When Ba3AlN3 (space group P63/m) is calculated with HSE06 hybrid DFT, the computed E_gap is 1.1 eV.
When BaO6PtSe (space group P312, #149) (in the BaPtTeO6 lattice) is calculated with DD-r²SCANH, the computed E_gap is 4.1 eV.
We ran r2SCAN meta-GGA on ordered K1.5Rb0.5GeAs2 (space group Cm, #8) (ε_[100] = -1%, uniaxial) and found that its strain energy is 0.324 meV per atom and its applied uniaxial stress (σ > 0 for tension) is -0.324 GPa.
When NbPd2Ti3 (space group P4/mmm, #123) is calculated with DFT (PBEsol) (remark: without LO-TO splitting), the highest phonon wavenumber at q = 0 (without LO–TO splitting) is 270 cm-1.
We ran r²SCAN+D3(BJ) on CdB2O4 (cadmium metaborate) (space group Cccm, #66) and found that its lowest optical phonon frequency at Γ (imaginary shown as negative) is 50.17 cm-1, its mean high-frequency relative permittivity is 3.252 and its n_avg (long-wavelength limit, mean over directions) is 1.803.
We ran PBEsol+DMFT on PdPtTl (space group C2/m, #12) and found that its largest persistent d-electron local moment in the paramagnet is 0.004 Bohr magnetons, its largest equal-time local magnetic moment of any d shell is 0.696 Bohr magnetons and its mass enhancement m*/m is 1.016.
We ran DFT (PBEsol) on ordered Al0.5Ga1.5S2Te (space group Cm, #8) and found that its εs is 9.
We ran HSE06 hybrid DFT on AlIn2N3 (space group P-3m1, #164) (under 3 GPa pressure) and found that its computed smallest valence-to-conduction band gap at the same k-point is 2.418 eV.
When Br2Ca4PSb (space group P2/m, #10) (in the Ca4PAsBr2 lattice) is calculated with r2SCAN meta-GGA (remark: doubtful), the εs is 12.
When Br6TiY (space group R3, #146) is calculated with r²SCAN+D3(BJ) (remark: doubtful: the run may have ended in a false, metastable or unconverged electronic or spin state), the density of states within about 0.4 eV of the Fermi energy is 0.361 states/eV per atom and the electron spin polarization in an energy window around EF is 99.97 %.
We ran r2SCAN meta-GGA on Ta8MnMo (space group P-1) and found that its V/N is 17 Å^3/atom.
When CaBi (space group P63/mmc) (-0.8% biaxial strain in the (0001) plane) is calculated with r2SCAN meta-GGA, the cell length a is 4.857 Å, the c-axis length is 6.720 Å, the crystal density is 6.026 g/cm³, the average nearest-neighbor distance ⟨dNN⟩ is 3.269 Å, the shortest Ca nearest-neighbour distance is 3.269 Å and the largest Ca–ligand distance in the first coordination shell is 3.269 Å.
We ran r2SCAN meta-GGA on CoP2O6 (cobalt(II) metaphosphate) (space group P-31m, #162) (in the CoAs2O6 lattice) (remark: without LO-TO splitting) and found that its highest phonon wavenumber at q = 0 (without LO–TO splitting) is 799 cm-1.
We ran HSE06 hybrid DFT on shirokshinite (K0.5Na0.5MgSi2O5F) (ε_[100] = -4.5%, uniaxial) and found that its computed E_gap is 7.3 eV.
When BeS4Zn3 (space group I-42m, #121) is calculated with DFT-LDA, the computed smallest valence-to-conduction band gap at the same k-point is 2.553 eV.
When TiSn3S6Se2 (space group C2/m) (on the lattice of HfSn3S6Se2) is calculated with HSE06 hybrid DFT, the computed E_gap is 1.0 eV.
When WMoN (space group C2/m) is calculated with DFT-LDA (remark: doubtful: it includes the strain energy of another functional's geometry), the E_f is -0.6 eV atom⁻¹.
We ran HSEsol on Al5Sb3Se3 (space group Pmm2, #25) (in the Al5As3Se3 lattice) and found that its computed E_gap is 0.8 eV.
We ran r²SCANh on AgCsO2 (space group C2/c, #15) (in the RbAgO2 lattice) and found that its computed smallest valence-to-conduction band gap at the same k-point is 2.595 eV.
We ran r2SCAN meta-GGA on InVO4 (indium orthovanadate) (space group Pnc2, #30) and found that its E_f is -2.2 eV atom⁻¹.
When MnAlSi (space group I4mm) is calculated with BEEF-vdW (remark: doubtful), the mh* (harmonic average over directions) is 1.138 m0.
We ran MACE-MPA-0 (machine-learned potential) on ZrTi3N4O2 (space group Cm) and found that its B0 is 138 GPa.
When MnOSn3 (space group Pm-3m, #221) is calculated with DFT (PBEsol), the density of states within about 0.2 eV of the Fermi energy is 0.483 states/eV per atom, the electron spin polarization in an energy window around EF is -25.88 % and the highest spin magnetic moment among all atomic sites is 4.290 Bohr magnetons.
When NaIrTe2 (space group P63/mmc) is calculated with r2SCAN meta-GGA (remark: without LO-TO splitting), the highest phonon wavenumber at q = 0 (without LO–TO splitting) is 180 cm-1.
We ran DFT-LDA on Ba2H2Se (space group P-3m1, #164) (remark: without LO-TO splitting) and found that its highest phonon wavenumber at q = 0 (without LO–TO splitting) is 763 cm-1.
When chalcopyrite magnesium silicon nitride is calculated with r2SCAN meta-GGA (remark: without LO-TO splitting), the highest phonon wavenumber at q = 0 (without LO–TO splitting) is 887 cm-1. In experiments on MgSiN2 (wurtzite-derived orthorhombic, Pna21), the highest zone-centre phonon is 1026 cm⁻¹ (powder, Raman).
We ran r²SCAN+D3(BJ) on Ga7AlTe8 (space group P3m1) (on the lattice of Ga7AlSe8) (remark: without LO-TO splitting) and found that its highest phonon wavenumber at q = 0 (without LO–TO splitting) is 455 cm-1.
We ran r2SCAN meta-GGA on CSi5 (space group P3m1, #156) ((0001)-plane biaxial strain: +0.8%) and found that its perpendicular strain ε⊥ along the (0001) normal is -0.306 %.
When TaGeSi (space group F222) is calculated with AM05, the density of states within about 0.2 eV of the Fermi energy is 0.287 states/eV per atom.
When S2Se2SnV (space group P-3m1, #164) ((0001)-plane biaxial strain: +2%) is calculated with DFT-LDA, the density of states within about 0.2 eV of the Fermi energy is 0.430 states/eV per atom, the electron spin polarization in an energy window around EF is 74.22 % and the highest spin magnetic moment among all atomic sites is 1.181 Bohr magnetons.
We ran PET-OMat-S (machine-learned potential) on AsB2P (space group P-4m2, #115) ((100)-plane biaxial strain: -0.75%) (remark: without LO-TO splitting) and found that its highest phonon wavenumber at q = 0 (without LO–TO splitting) is 755 cm-1.
We ran HSE06 hybrid DFT on Ca3SeC3 (space group Cmmm) (+1.5% uniaxial strain along [010]) and found that its largest Se–ligand distance in the first coordination shell is 3.003 Å and its avg. transverse strain εT is -0.180 %.